Simulation summary

When Se substituting for Te in ZrSiTe in P4/nmm (1 in 16) is calculated with PBE+D3(BJ), the lattice constant a is 3.706 angstrom, the c lattice constant is 8.957 angstrom, the doped-site bond distance d_avg, averaged over the 4 nearest neighbours is 2.757 angstrom and the per-atom volume change ΔV/V0 is -0.812 %.
When a Ga-for-Si substitution in rhombohedral HfSiC2 in R3m ((0001) biaxial strain ε∥ = +2.25% (ordered-cell indexing), 1 of 7 sublattice sites) is calculated with DFT (PBE), the lattice constant a is 3.384 angstrom, the c lattice constant is 16.59 angstrom, the doped-site bond distance d_avg, averaged over the 4 nearest neighbours is 2.188 angstrom and the per-atom volume change ΔV/V0 is 0.019 %.
When a Nb-for-Zr substitution (site 2 of 2) in orthorhombic TiZrSi2 in Pmc21 (25% Nb substitution) is calculated with DFT (r2SCAN), the lattice constant a is 3.705 angstrom, the b-axis lattice constant is 10.24 angstrom, the c lattice constant is 6.719 angstrom, the doped-site bond distance d_avg, averaged over the 7 nearest neighbours is 2.694 angstrom and the per-atom volume change ΔV/V0 is -2.075 %.
We ran DFT (PBE) on a Sb-for-Si substitution (site 11 of 13) in monoclinic Si13C3 in Pm (3.85% Sb substitution) and found that its lattice constant a is 6.516 angstrom, its b-axis lattice constant is 3.515 angstrom, its c lattice constant is 11.88 angstrom, its doped-site bond distance d_avg, averaged over the 4 nearest neighbours is 2.507 angstrom and its per-atom volume change ΔV/V0 is 4.128 %.
We ran DFT (PBE) on orthorhombic Pt2GeSi in Pmma and found that its lattice constant a is 4.967 angstrom, its b-axis lattice constant is 4.973 angstrom, its c lattice constant is 5.046 angstrom, its ρ_calc is 13.08 g/cm³, its ⟨dNN⟩ is 2.500 angstrom and its minimum distance between any two atoms is 2.496 angstrom.
When ScInGaN3 in P3m1 is calculated with DFT (PBEsol), the lattice constant a is 3.167 angstrom, the c lattice constant is 7.641 angstrom, the ρ_calc is 6.791 g/cm³, the ⟨dNN⟩ is 2.206 angstrom and the minimum distance between any two atoms is 2.168 angstrom.
We ran DFT (r2SCAN) on Ru5Rh2 in C2/m and found that its lattice constant a is 8.883 angstrom, its b-axis lattice constant is 2.672 angstrom, its c lattice constant is 8.054 angstrom, its ρ_calc is 12.42 g/cm³, its ⟨dNN⟩ is 2.652 angstrom and its cell angle beta (conventional cell) is 95.84 deg.
When a Hg-for-Al substitution in tetragonal AlCuGeSe4 in I-4 (1 in every 5 substituted) is calculated with DFT (PBEsol), the lattice constant a is 5.454 angstrom, the c lattice constant is 10.76 angstrom, the doped-site bond distance d_avg, averaged over the 4 nearest neighbours is 2.629 angstrom and the per-atom volume change ΔV/V0 is 0.663 %.
When trigonal AlIn2N3 in P3m1 is calculated with DFT (r2SCAN), the lattice constant a is 3.398 angstrom and the c lattice constant is 16.62 angstrom.
We ran DFT (LDA) on orthorhombic ZnLi3Pt3Ge in Pmm2 and found that its lattice constant a is 4.206 angstrom, its b-axis lattice constant is 5.481 angstrom, its c lattice constant is 4.700 angstrom, its ρ_calc is 11.40 g/cm³, its ⟨dNN⟩ is 2.581 angstrom and its average nearest-neighbor distance around Ge (CN = 12) is 2.666 angstrom.
When a Ba-for-Rb substitution in cubic CdRbF3 (1 in every 8 substituted) is calculated with DFT (r2SCAN), the lattice constant a is 4.449 angstrom, the doped-site bond distance d_avg, averaged over the 12 nearest neighbours is 2.933 angstrom and the per-atom volume change ΔV/V0 is 1.436 %.
We ran DFT (PBE) on an Au-for-Pt substitution (next to 5 In and 3 Mg) in rhombohedral In3Pt2Mg in R3m (1 in every 8 substituted) and found that its lattice constant a is 4.556 angstrom, its c lattice constant is 22.36 angstrom, its doped-site bond distance d_avg, averaged over the 8 nearest neighbours is 2.844 angstrom and its per-atom volume change ΔV/V0 is 0.897 %.
We ran DFT (PBEsol) on a Rb-for-Ba substitution in rhombohedral SrBaF2I2 in R-3m (1 in every 4 substituted) and found that its lattice constant a is 4.179 angstrom, its c lattice constant is 36.94 angstrom, its doped-site bond distance d_avg, averaged over the 6 nearest neighbours is 3.400 angstrom and its per-atom volume change ΔV/V0 is -1.739 %.
When a Bi-for-Sn substitution in dolomite-type SrB2SnO6 (1 in every 4 substituted) is calculated with DFT (r2SCAN), the lattice constant a is 4.984 angstrom, the c lattice constant is 17.06 angstrom, the doped-site bond distance d_avg, averaged over the 6 nearest neighbours is 2.222 angstrom and the per-atom volume change ΔV/V0 is 2.617 %.
When monoclinic SiGe in P21 is calculated with DFT (r2SCAN), the lattice constant a is 11.10 angstrom, the b-axis lattice constant is 5.550 angstrom and the c lattice constant is 11.10 angstrom.
When half-Heusler ZnLiAs in F-43m is calculated with DFT (PBE), the lattice constant a is 5.974 angstrom, the ρ_calc is 4.588 g/cm³, the ⟨dNN⟩ is 2.587 angstrom and the average nearest-neighbor distance around Zn (CN = 4) is 2.587 angstrom. In experiments on ZnLiAs (F-43m), a = 5.939 Å (powder, X-ray diffraction) and the density is 4.58 g/cm³ (zincblende).
When Ni substituting for Sn in cubic BaSnO3 in Pm-3m (1 in 7) is calculated with DFT (PBEsol), the lattice constant a is 4.099 angstrom, the doped-site bond distance d_avg, averaged over the 6 nearest neighbours is 1.959 angstrom and the per-atom volume change ΔV/V0 is -2.579 %.
When cubic Cu3Pt in Pm-3m is calculated with DFT (PBE), the lattice constant a is 3.730 angstrom. In experiments on it, a = 3.682 Å (ordered Cu3Au type).
When In6AsP2Sb3 in P31m is calculated with DFT (PBE), the lattice constant a is 7.738 angstrom, the c lattice constant is 7.368 angstrom, the ρ_calc is 5.177 g/cm³, the ⟨dNN⟩ is 2.677 angstrom and the minimum distance between any two atoms is 2.592 angstrom.
When a Bi-for-Mo substitution (next to 6 Se) in hexagonal MoSeTe in P-6m2 (1 in every 8 substituted) is calculated with rev-vdW-DF2, the lattice constant a is 3.536 angstrom, the c lattice constant is 13.25 angstrom, the doped-site bond distance d_avg, averaged over the 6 nearest neighbours is 2.805 angstrom and the per-atom volume change ΔV/V0 is 4.847 %.
When TaNbCN in P3m1 (under -0.5% of biaxial strain in the (0001) plane) is calculated with DFT (PBE), the lattice constant a is 3.020 angstrom and the c lattice constant is 5.512 angstrom.
When a Pb-for-Zr substitution (site 1 of 2) in tetragonal TiZr3N4 in P4/mmm (1-in-12 doping, with +0.75% equibiaxial strain parallel to (001)) is calculated with DFT (PBE), the lattice constant a is 3.228 angstrom, the c lattice constant is 9.128 angstrom, the doped-site bond distance d_avg, averaged over the 6 nearest neighbours is 2.446 angstrom and the per-atom volume change ΔV/V0 is 1.273 %.
When a Sb-for-Si substitution in trigonal SnGe4Si in P3m1 (1 in every 4 substituted) is calculated with DFT (PBE), the lattice constant a is 4.209 angstrom, the c lattice constant is 10.21 angstrom, the doped-site bond distance d_avg, averaged over the 4 nearest neighbours is 2.722 angstrom and the per-atom volume change ΔV/V0 is 3.316 %.
When rhombohedral AlSc3N4 in R-3m is calculated with DFT (r2SCAN), the lattice constant a is 3.117 angstrom, the c lattice constant is 30.41 angstrom, the ρ_calc is 4.242 g/cm³, the ⟨dNN⟩ is 2.188 angstrom and the minimum distance between any two atoms is 2.121 angstrom.